Calculations on Sc5As4Te [Immm] with BEEF-vdW yield a volume of 21.8 Å³ per atom.
With HSE06 hybrid DFT, we obtain for Sc5AuAg4 [P4/mmm] an elastic constant C33 of 126.5 GPa, an elastic constant C44 of 55.64 GPa, a Poisson's ratio (Hill average) of 0.307, a longitudinal speed of sound in a polycrystal of 4.467 km/s, a transverse speed of sound in a polycrystal of 2.358 km/s and an elastic Debye temperature of 288.7 K.
Calculations on KBaSb [P-62m, No. 189] with N12 yield a calculated band gap of 0.40 eV.
Calculations on CuAgHgSnTe4 [I-4, No. 82] with DFT (PBEsol) yield a volume of 31.3 Å³ per atom.
Calculations on NiAu2CuSn2 [Immm, No. 71] with TM yield a density of states within about 0.2 eV of the Fermi level of 0.418 states/eV per atom.
With r2SCAN meta-GGA, we obtain for MnAg3 [Pm-3m, No. 221] (on the lattice of MnPt3) a density of states within about 0.2 eV of the Fermi level of 0.409 states/eV per atom, a mean Fermi velocity of 7.814 10⁵ m/s, a spin polarisation near the Fermi level of -37.17 %, a shear modulus (Hill average) of 48.77 GPa, a Young's modulus (Hill average) of 135.1 GPa and an elastic constant C11 of 221.4 GPa.
Calculations on InFeIr2 [P4/mmm] (P4/mmm order with 67% unlike pairs) with PBEsol+DMFT yield a calculated band gap of 0.00 eV.
With MS-PBEl, we obtain for Cr3Co [Pm-3n, No. 223] (on the lattice of Cr3Pd) a density of states within about 0.2 eV of the Fermi level of 0.980 states/eV per atom, a spin polarisation near the Fermi level of 23.48 % and a largest spin moment on one atom of 1.438 μB.
Calculations on Cd4SSe2Te [P-4m2, No. 115] with TASK yield a calculated smallest direct gap of 1.798 eV.
With vdW-DF, we obtain for C6Cl4F8N2O6 [P-1, No. 2] (remark: doubtful: it includes the strain energy of another functional's geometry) a formation energy of -0.74 eV per atom.
With HSE06+BSE, we obtain for wolframite InNbO4 (+1.6% uniaxial strain along [100]) a binding energy of the lowest direct exciton of 0.543 eV, an energy of the lowest bright exciton of 4.447 eV and a refractive index at 589 nm with excitons of 2.328.
Calculations on W3MoS8 [Imm2, No. 44] with GFN1-xTB (tight binding) (remark: doubtful: it relaxed to a cell whose proportions differ from the given one's by over 8%) yield a volume of 17.2 Å³ per atom.
Calculations on La4AsS7 [P-4m2, No. 115] with DFT (PBEsol) yield a density of 5.382 g/cm³, a mean distance to the nearest neighbour of 2.870 Å, a lattice constant a of 3.974 Å, a lattice constant c of 16.70 Å and a mean distance from the S site to its first shell of neighbours of 2.921 Å.
Calculations on Ir2ZnAl [P42/mmc, No. 131] with GAM yield a volume of 13.7 Å³ per atom.
Calculations on Pd3Zn [Fm-3m, No. 225] with SCAN+rVV10 yield a formation energy of -0.29 eV per atom.
Calculations on Co2OS [Pmmn, No. 59] with DFT (PBEsol) yield a density of states within about 0.2 eV of the Fermi level of 0.713 states/eV per atom.
Calculations on HgBe4SSe4 [R3m, No. 160] with r2SCAN meta-GGA yield a hole mass (harmonic mean over directions) of 0.501 m_e.
Calculations on W4SO7 [R3, No. 146] with DFT-LDA yield a density of states within about 0.4 eV of the Fermi level of 0.482 states/eV per atom.
With MACE-MPA-0 (machine-learned potential), we obtain for Lu5FeAg4 [P4/mmm, No. 123] an elastic constant C44 of 32.66 GPa, a Poisson's ratio (Hill average) of 0.290, a longitudinal speed of sound in a polycrystal of 3.258 km/s, a transverse speed of sound in a polycrystal of 1.770 km/s and an elastic Debye temperature of 210.0 K.
Calculations on Ir6Ge2Si [P-62m] with r2SCAN meta-GGA yield a lowest optical phonon at the zone centre (negative if imaginary) of 29.72 cm⁻¹.
With rev-vdW-DF2, we obtain for Mo2V2STe7 [P3m1] (-0.5% uniaxial strain along [0001]) a density of states within about 0.4 eV of the Fermi level of 0.464 states/eV per atom, a spin polarisation near the Fermi level of -11.72 %, a largest spin moment on one atom of 0.808 μB, an energy relative to the unstrained cell of 0.094 meV/atom and a uniaxial stress, positive in tension of -0.194 GPa.
With HSE06 hybrid DFT, we obtain for Ca2Si3O8 [C2/m, No. 12] (+1% biaxial strain in the (001) plane) a longest distance from Ca to its first shell of neighbours of 2.493 Å and a strain normal to the (001) plane of -0.843 %.
With HSE06+D3(BJ), we obtain for C28H30O2S2 [P-1, No. 2] (at 1.5 GPa) (remark: without LO-TO splitting) a highest zone-center phonon of 3244 cm⁻¹.
With rSCAN, we obtain for MnCo [Pm-3m, No. 221] a density of states within about 0.2 eV of the Fermi level of 0.777 states/eV per atom, a mean Fermi velocity of 3.684 10⁵ m/s, a spin polarisation near the Fermi level of 73.30 % and a largest spin moment on one atom of 3.165 μB.
With PET-OMat-S (machine-learned potential), we obtain for Ce2Cu2AlGa5 [Amm2] a formation energy of -0.46 eV per atom.
Calculations on RbVP2O8 [C2/m] with HSE06 hybrid DFT yield a calculated band gap of 2.34 eV.
With rVV10, we obtain for SiS [Cmc21, No. 36] a lattice constant a of 3.358 Å, a lattice constant b of 13.40 Å, a lattice constant c of 3.971 Å, a density of 2.236 g/cm³, a mean distance to the nearest neighbour of 2.180 Å and a shortest distance from S to its first shell of neighbours of 2.180 Å. In experiments on SiS (phase not stated), the density is 1.853 g/cm³ (288 K).
Calculations on Mn3Ge [P63/mmc, No. 194] with AM05 yield a calculated band gap of 0.00 eV. As measured, Mn3Ge (phase not stated) has a band gap of 0 eV (a metal, no gap).
With GFN1-xTB (tight binding), we obtain for SiC [P-4m2, No. 115] (+0.5% biaxial strain in the (001) plane) a volume of 11.4 Å³ per atom. Measurements on unstrained SiC (51-layer polytype, R3m) find a volume of 10.34 Å³/atom (diffraction).
Calculations on RhAgIr6 [P4/mmm] with DFT (PBEsol) yield a lowest optical phonon at the zone centre (negative if imaginary) of 97.46 cm⁻¹.
With DFT (PBEsol), we obtain for Ga3B3As4Sb2 [P3m1] a calculated band gap of 0.00 eV.
Calculations on Cs2AgBiBr6 [Fm-3m, No. 225] (+2.4% biaxial strain in the (001) plane) with DFT-LDA yield an electron effective mass of 0.27 electron masses.